First-principles data

wurtzite AsGa, +2.4% uniaxial strain along [0001] by Tersoff (force field) -> cell volume per atom 22.8 A^3/atom; vs measured: unstrained AsGa (F-43m): volume 22.59 Å³/atom (diffraction)